Calculated properties

DFT (PBEsol) predicts that Mn$_4$SiC$_2$As (P$\bar{6}$m2, no. 187) (remark: not the ground state) has a Voigt–Reuss–Hill shear modulus of 82.98 GPa, a Young's modulus (Voigt–Reuss–Hill average) of 217.7 GPa, an elastic constant C$_{11}$ of 280.8 GPa, an elastic constant C$_{12}$ of 120.5 GPa, an elastic constant C$_{13}$ of 161.2 GPa and an elastic constant C$_{33}$ of 297.6 GPa.

DFT (PBEsol) gives orthorhombic CV$_2$ (at a pressure of 10 GPa) an index of refraction at 193 nm of 1.951 and an extinction coefficient k at 193 nm of 2.753.

DFT-LDA gives Co2Nb3Ge4 (C2/m) a calculated E$_{gap}$ of 0.00 eV.

MS0 gives TiGeO$_4$ (I$\bar{4}$m2, no. 119) an E$_f$ of -2.52 eV per atom.

DFT (PBEsol) predicts that MgLaScO$_4$ (Aem2, no. 39) has an E$_f$ of -3.19 eV per atom.

HSE06 hybrid DFT gives Ag$_2$AlGaO$_4$ (R$\bar{3}$m, no. 166) an E$_f$ of -1.65 eV per atom.

SevenNet-0 (machine-learned potential) predicts that Mg$_2$GeS$_4$ (Fd$\bar{3}$m, no. 227) has a lowest ω$_{opt}$(Γ) (< 0 if imaginary) of 101.5 1/cm.

MACE-MPA-0 (machine-learned potential) gives HfFeGe (P6$_3$/mmc, no. 194) (remark: without LO-TO splitting) a maximum zone-center phonon frequency (no LO-TO splitting) of 251 1/cm.

GW (G0W0@HSE06) predicts that PbAg$_2$SnS$_4$ (I222, no. 23) (relaxed from I222 variant 1) has a calculated E$_{gap}$ of 1.15 eV.

r2SCAN meta-GGA predicts that SrIrPdO$_6$ (P312, no. 149) has a magnetic moment per atom of 0.33 μB/atom.

DFT (PBEsol) predicts that RbMnCl$_3$ (P4/mbm, no. 127) (up-up-down magnetic order) has a maximum local spin moment of 4.414 μ_B and an energy relative to the ferromagnetically initialized state of -35.81 meV per Mn atom. Experimentally, RbMnCl3 (phase not stated) has an ordered moment of 4.2 μB (for Mn, 4.2 K, from (102) magnetic line, neutron diffraction).

DFT-LDA gives MgHf2B6 (P6/mmm) an E$_f$ of -0.75 eV per atom.

DFT (PBEsol) gives CdSiCl6 (R-3) an E$_f$ of -1.04 eV per atom.

SCAN predicts that GaBN$_2$ (P$\bar{4}$m2, no. 115) (+1% strain applied along the [110] axis) (remark: doubtful: the result may have an error that comes from the set-up or the analysis) has a directional harmonic mean hole mass ⟨1/m$_h$*⟩⁻¹ of 0.561 m₀.

r2SCAN meta-GGA gives Ti$_6$MnCo (Pmmm, no. 47) a ρ$_{calc}$ of 5.537 g/cm^3 and an average nearest-neighbor distance of 2.630 angstrom.

HISS predicts that Ti$_2$TaNbRu$_2$Al$_{10}$ (I4/mmm, no. 139) has a density of states within about 0.4 eV of the Fermi energy of 0.461 states/eV per atom.

MS1 predicts that K$_2$AgBr$_7$ (I4/mmm, no. 139) has a directional harmonic mean hole mass ⟨1/m$_h$*⟩⁻¹ of 0.585 m₀.

PET-OMAD-S (machine-learned potential) gives In3N2Sb (P31m) a Voigt–Reuss–Hill shear modulus of 30.72 GPa, a Young's modulus (Voigt–Reuss–Hill average) of 81.75 GPa, an elastic constant C$_{11}$ of 123.3 GPa, an elastic constant C$_{12}$ of 56.39 GPa, an elastic constant C$_{13}$ of 53.61 GPa and an elastic constant C$_{33}$ of 153.8 GPa.

MACE-MPA-0 (machine-learned potential) gives UHg2 (P6/mmm) (+3.6% biaxial strain in the (0001) plane, other dimensions held) a lowest ω$_{opt}$(Γ) (< 0 if imaginary) of 42.09 1/cm.

DFT (PBEsol) gives Mn$_3$FeZn$_2$Al$_2$ (Fmmm, no. 69) a bulk modulus B$_0$ of 142 GPa.

r2SCAN meta-GGA gives Na$_2$HgSiSSe$_3$ (Cm, no. 8) a median of the optical transition energies of 5.395 eV.

MACE-MPA-0 (machine-learned potential) predicts that Ga$_4$BP$_5$ (I$\bar{4}$m2, no. 119) has an elastic constant C$_{44}$ of 56.31 GPa, a Poisson's ratio (Voigt–Reuss–Hill average) of 0.287, an estimated Vickers hardness (empirical correlation) of 6.492 GPa, an aggregate compressional wave velocity V$_P$ of 6.054 km/s, a transverse elastic wave velocity in the polycrystal of 3.310 km/s and a Debye temperature from elastic constants of 413.2 K.

vdW-DF3-opt1 gives SnS (Imm2, no. 44) (-1% strain applied along the [001] axis) a V/N of 24.2 Å3/atom. Measurements on unstrained SnS (Pnma) find a volume of 24.19 Å³/atom (diffraction).

rev-vdW-DF2 gives CuBr$_2$ (C2/m, no. 12) a unit-cell parameter a of 7.218 angstrom, a b of 3.490 angstrom, a unit-cell edge length c of 6.777 angstrom, a ρ$_{calc}$ of 4.970 g/cm^3, an average nearest-neighbor distance of 2.426 angstrom and a conventional unit cell angle β of 119.0 degrees. In the lab, CuBr2 (C2/m) shows a = 7.2, b = 3.5, c = 7 Å (monoclinic layered, quasi-1D chains, 298 K, powder XRD, on the paper's own axes) and a density of 4.72 g/cm³ (298 K).